First-principles data

* SnTl2S3 [C2/m, no. 12]: r2SCAN0 calculated band gap Eg 2.53 eV [experiment: band gap 1.44 eV (indirect)]
* KAl3(SO4)2(OH)6 [R-3m]: revPBE calculated band gap Eg 5.39 eV
* Ba3P3O10Cl [Pca21, no. 29]: vdW-DF2 calculated band gap Eg 4.85 eV
* K4GeP4S12 [C2/c, no. 15]: PBE0 calculated band gap Eg 4.09 eV [experiment: K4GeP4S12 (monoclinic): band gap 3.0 eV (single crystal)]
* Cd4As2Br3 [Pa-3], on the r2SCAN+rVV10 structure: G0W0@HSE06 calculated band gap Eg 2.32 eV
* CuSr2O2Br2 [I4/mmm, no. 139]: HSE06+D3 calculated band gap Eg 2.72 eV
* TaYBa2O6 [Fm-3m, no. 225]: HSEsol calculated band gap Eg 4.97 eV [experiment: band gap 4.6 eV (powder, diffuse reflectance)]
* chalcopyrite MgSiP2 [I-42d], on the r2SCAN structure: QSGW with the vertex calculated band gap Eg 2.38 eV [experiment: band gap 2.2 eV]